full-Heusler TiCo$_{2}$Sn, Ni replacing Co (Ni$_{Co}$), 12.5% Ni substitution / DFT (PBEsol) / density of electronic states g(E) within roughly 0.4 eV on either side of the Fermi level 0.633 states/eV per atom / net magnetic moment of the simulation cell (spin only) 6.814 μ_B / largest on-site spin moment 1.052 μ_B
sinoite (disilicon dinitride oxide), (110) surface, 14.2-Å-thick slab / PBE+D2 / ionisation energy 6.69 eV
Ba2LaSbO6 (R-3), neutral Sb-on-La antisite, 40-atom cell, from the pure elements / DFT (PBEsol) / ΔE$_{f}$ 5.90 eV
O1-NiO2 (P-3m1), sheet, 1 layer / DFT-LDA / m$_{e}$* 1.04 m₀
HfZrSe4 (I-4m2) / r2SCAN meta-GGA / calculated HOMO-LUMO energy gap ΔE$_{HL}$ 0.157 eV
2H-SnS2 (P-3m1), sheet, 1 layer / PBEsol+D3(BJ) / calculated smallest direct gap 1.835 eV; vs measured: bulk SnS2 (CdI2 type, P-3m1): smallest direct gap 2.88 eV (single crystal, forbidden direct transitions, optical absorption)
LiGaS2 (P-3m1) / rSCAN / calculated smallest direct gap 2.462 eV; vs measured: LiGaS2 (Pna21): optical gap 4.02 eV (at 80 K, from a Tauc plot of absorption, on a single crystal)
rutile titanium dioxide, Si replacing Ti (Si$_{Ti}$), 1/8 substitution / LDA+U / calculated largest energy gap near the Fermi level 2.015 eV / calculated HOMO-LUMO energy gap ΔE$_{HL}$ 2.015 eV; vs measured: undoped TiO2 (rutile, P42/mnm): band gap 3.0 eV (bulk)